Crystal	Space group	Method	Remark	Result	experiment
zinc-blende BAs	-	RPBE	without LO-TO splitting	highest zone-center phonon 681 cm⁻¹	highest zone-centre phonon 698 cm⁻¹ (zinc blende, single crystal, 294 K, Raman spectroscopy)
S3O4	Pmmm, orthorhombic	PBE+D3(BJ)	-	formation energy 0.01 eV per atom	-